First-principles data

| Formula | Symmetry | Case | Functional | Result | measured |
|---|---|---|---|---|---|
| PbSnBi2 | #160 | - | PBE+D3(BJ) | density of states within about 0.2 eV of the Fermi level 0.342 states/eV per atom; mean Fermi velocity 3.462 10⁵ m/s | - |
| Mn3Ru3In2C2 | #99 | shear strain of +3.6% between the [001] and [110] directions | GGA-PBE | density of states within about 0.2 eV of the Fermi level 0.565 states/eV per atom; spin polarisation near the Fermi level -23.59 %; largest spin moment on one atom 2.986 μB | - |
| TaSe2 | - | sheet, +2% in-plane biaxial strain | GGA-PBE | density of states within about 0.2 eV of the Fermi level 0.834 states/eV per atom; energy relative to the unstrained cell 10.87 meV/atom; mean in-plane stress, positive in tension 2.445 N/m | - |
| NiFe | R-3m | - | LDA | density of states within about 0.2 eV of the Fermi level 0.972 states/eV per atom; mean Fermi velocity 3.379 10⁵ m/s; spin polarisation near the Fermi level -36.34 %; largest spin moment on one atom 2.308 μB | Fe0.5Ni0.5 (alloy, Fm-3m): ordered moment 2.6 μB (for Fe, neutron diffraction and magnetometry) |
| Ti3MoSi3Ge | #6 | -2% [100] uniaxial strain | r²SCAN | density of states within about 0.2 eV of the Fermi level 0.514 states/eV per atom; energy relative to the unstrained cell 2.816 meV/atom; uniaxial stress, positive in tension -2.946 GPa | - |
| SmLa | #123 | - | GGA-PBEsol | density of states within about 0.2 eV of the Fermi level 4.556 states/eV per atom; mean Fermi velocity 1.232 10⁵ m/s; spin polarisation near the Fermi level 70.90 %; largest spin moment on one atom 5.568 μB | - |
| SrFeO2 | #123 | - | LDA | density of states within about 0.2 eV of the Fermi level 0.445 states/eV per atom; mean Fermi velocity 3.890 10⁵ m/s; spin polarisation near the Fermi level -52.02 %; largest spin moment on one atom 2.150 μB | ordered moment 3.6 μB (for Fe, 10 K, neutron powder diffraction) |
| NbTaN2 | #164 | - | GGA-PBE | density of states within about 0.2 eV of the Fermi level 0.270 states/eV per atom; mean Fermi velocity 4.418 10⁵ m/s; shear modulus (Hill average) 193.5 GPa; Young's modulus (Hill average) 481.8 GPa; elastic constant C11 494.3 GPa; elastic constant C12 255.2 GPa | - |